Computed values

1. zinc indium sulfide, 2D sheet: HSE06+D3(BJ) (remark: doubtful) electron affinity 4.08 eV
2. CsSb<sub>2</sub>Se<sub>4</sub> in P-1, no. 2, +3% biaxial strain parallel to (001): HSEsol (remark: doubtful: the step to a band edge, which was taken from another method's bands, may not hold here) calculated bandgap energy 1.50 eV
3. tetragonal Tl-2201, +1.5% biaxial strain parallel to (100): PET-OMAD-S (machine-learned potential) volume 15.9 Å³/atom [measured: unstrained Tl2Ba2CuO6 (Cmce): volume = 15.87 Å³/atom (diffraction)]
4. VAsCl in Amm2, -4.5% biaxial strain in the (100) plane: PBE+D3(BJ) electronic density of states near the Fermi level (within about 0.4 eV) 0.596 states/eV per atom, spin polarisation of the electronic states near the Fermi level 2.81 %, strain-induced change in total energy 39.05 meV per atom, average in-plane stress (σ<sub>xx</sub> + σ<sub>yy</sub>)/2 (tensile > 0) -9.021 GPa
5. 3R-calcium disilicide in R-3m, no. 166, R-3m configuration 1 prior to optimization: PBEsol+D3(BJ) formation enthalpy -0.46 eV/atom [measured: CaSi2 (C12, R-3m): formation enthalpy = -151 kJ/mol (298 K)]
6. MnNiP in P-62m, no. 189: LDA total magnetic moment per atom 0.82 Bohr magnetons per atom
7. BiCuSeO in P4/nmm, no. 129, (110) in-plane biaxial strain of -3%, no out-of-plane cell relaxation: PET-OMat-S (machine-learned potential) (remark: without LO-TO splitting) highest Γ-point phonon frequency 458 cm-1
8. zinc blende hafnium carbide, +3% [001] uniaxial strain: PBE strain-induced change in total energy 2.351 meV per atom, σ<sub>uniaxial</sub> (tensile > 0) 1.930 GPa
9. barium sulfide in P6<sub>3</sub>/mmc, no. 194, initial structure: wurtzite: PBEsol energy difference ΔE vs. the rock salt (B1) structure 128.8 meV per atom
10. 4H-ZnS in P63mc: WC calculated E<sub>g</sub> (direct) 2.083 eV [measured: band gap = 3.85 eV (4H)]
11. Ge2SiC in P-6m2, at 6 GPa: rev-vdW-DF2 volume 15.2 Å³/atom
12. BaMnSb<sub>2</sub> in I4/mmm, no. 139, +3% biaxial strain parallel to (001): MACE-MPA-0 (machine-learned potential) strain-induced change in total energy 9.788 meV per atom, average in-plane stress (σ<sub>xx</sub> + σ<sub>yy</sub>)/2 (tensile > 0) 1.637 GPa